Computed values

Task: estimate the DFT-r2SCAN result for B2Fe7Sc3 (P63/mmc).
Answer: maximum local magnetic moment 2.64 μB, saturation magnetization 0.97 T, abs((N_↑ − N_↓)/(N_↑ + N_↓)) at EF 5 % and E(lowest non-FM order) − E(FM) 19 meV per magnetic atom

Q: What does DFT-HSE06 give for Al3Fe2H2KO12Si2 (P1)?
A: The theoretical bandgap energy is 3.79 eV.

Task: estimate the r2SCAN, initial state alone result for Ag6Ge2Sr (P4/mmm) (element: Ag).
Answer: mean Ag 3d5/2 core-electron binding energy (CEBE) neglecting final-state effects 368.42 eV and range of initial-state Ag 3d5/2 binding energies across sites 0.32 eV

Task: estimate the DFT-HSE06 result for K2NiF4-type K2CoF4 (I4/mmm).
Answer: magnetic moment per atom 0.00 Bohr magnetons per atom

Task: estimate the r2SCAN+rVV10 result for CdSb2Sn (I-42d).
Answer: B0 45 GPa

Task: estimate the DFT-r2SCAN result for Co2Ge3Sc3 (Cmcm).
Answer: crystallographic density Dx 5.93 g/cm^3, energy relative to competing phases 12 meV/atom, cohesion energy 4.87 eV atom⁻¹ and electronic DOS g(EF) 0.35 per eV per atom

Q: What does DD-r2SCANH with spin-orbit coupling give for Cd2InLiTe4 (I-42m)?
A: The lowest direct band-to-band transition energy minus band gap in DD-r2SCANH is 0.00 eV.

Task: estimate the r2SCAN+rVV10 result for wurtzite AsIn.
Answer: relative energy of the rock-salt structure 189 meV/atom

Q: What does r2SCAN+U give for Mg2MnTa2O8 (C2/c)?
A: The magnetic moment per atom is 0.00 Bohr magnetons per atom.

Q: What does DFT-r2SCAN give for La2Ti2O7 (Cmc21)?
A: The V/N is 12.7 Å³/atom.
Experiment gives La2Ti2O7 (P21) a volume of 12.65 Å³/atom (diffraction).

Q: What does r2SCAN+rVV10 give for S3Ta (C2/m)?
A: The V/N is 19.6 Å³/atom.
As measured, it has a volume of 19.46 Å³/atom (293 K, diffraction).

Q: What does DFT-r2SCAN give for In3La3Ni2 (C2/m)?
A: The rigidity modulus is 26 GPa and the tensile modulus is 69 GPa.

Q: What does DFT-HSE06 give for Y2CuGe4O12 (P-1)?
A: The enthalpy of formation is -2.19 eV atom⁻¹.

Task: estimate the DFT-r2SCAN result for Ge3Sc5 (11-22) (P63/mcm).
Answer: surface energy γ 1.45 J/m^2

Task: estimate the DFT-r2SCAN result for BaO8P2Si (C2/m).
Answer: B0 90 GPa

Q: What does DFT-r2SCAN give for RhZn3 (I4/mmm)?
A: The rigidity modulus is 49 GPa and the tensile modulus is 132 GPa.

Q: What does G0W0 from HSE06 with spin-orbit coupling give for Bi2SeS2 (Pnma) (start: HSE06)?
A: The energy margin of the class assignment at the G0W0 level is 1.32 eV and the signed inversion gap at the G0W0 level (negative when bands are inverted) is 1.32 eV.

Q: What does DFT-r2SCAN give for CoSn2 (I4/mcm)?
A: The B0 is 105 GPa.

Task: estimate the r2SCAN+rVV10 result for Mn3N (P6322).
Answer: maximum local magnetic moment 3.05 μB, saturation magnetization 0.00 T, abs((N_↑ − N_↓)/(N_↑ + N_↓)) at EF 0.00 % and E(lowest non-FM order) − E(FM) -96 meV per magnetic atom

Task: estimate the DFT-HSE06 result for O3ScY (Pnma).
Answer: magnetic moment per atom 0.00 Bohr magnetons per atom

Task: estimate the DFT-r2SCAN result for MoO4Zr (Cmmm) (remark: the magnetic order is undecided).
Answer: maximum local magnetic moment 1.14 μB, saturation magnetization 0.32 T, abs((N_↑ − N_↓)/(N_↑ + N_↓)) at EF 100 % and E(lowest non-FM order) − E(FM) 1 meV per magnetic atom

Q: What does r2SCAN+rVV10 give for GeMgPt2 (Cmcm)?
A: The V/N is 15.9 Å³/atom.

Q: What does G0W0 with the Bethe-Salpeter equation (from r2SCAN) give for Al2BaGeS6 (P1) (remark: estimated for the indirect exciton, with the direct one at 4.11 eV)?
A: The theoretical Eg^opt (G0W0+BSE) is 4.01 eV.

Task: estimate the r2SCAN, for one domain at 0 K result for LiSbZn (F-43m).
Answer: magnitude of the longitudinal piezoelectric coefficient d33 along c 0.0 pC/N

Q: What does r2SCAN+U give for Li4Mn3Ni3O16W2 (Cm)?
A: The rigidity modulus is 70 GPa and the tensile modulus is 177 GPa.

Task: estimate the DFT-r2SCAN result for Al9Fe2 (110) (P21/c).
Answer: surface energy γ 1.31 J/m^2

Task: estimate the DFT-HSE06 result for Mg3MnTe4 (P-4m2).
Answer: theoretical bandgap energy 3.28 eV

Q: What does DFT-HSE06 give for F6Rb3Sc (Fm-3m)?
A: The theoretical bandgap energy is 8.30 eV.

Q: What does DFT-r2SCAN give for quadruple perovskite AgCu3O12V4?
A: The V/N is 9.5 Å³/atom.
Measurements on it find a volume of 9.64 Å³/atom (300 K, diffraction).

Task: estimate the diffusion Monte Carlo on cohesion (with LDA's fixed nodes) result for Ca3O4Sr (Pm-3m).
Answer: DMC cohesive energy 5.39 eV atom⁻¹

Task: estimate the DFT-r2SCAN result for Ba2C6MgN6O6 (0001) (R-3).
Answer: VBM depth below vacuum 5.34 eV

Q: What does DFT-PBEsol give for Fe3MnTa2 (P63/mmc) (remark: the magnetic order is undecided)?
A: The magnetic moment per atom is 0.00 Bohr magnetons per atom.